Calculated properties

MgZnO2 in P3m1
functional: vdW-DF-cx
calculated electronic band gap: 1.85 eV
experiment: MgZnO2 (alloy, P63mc): band gap = 4.5 eV (film)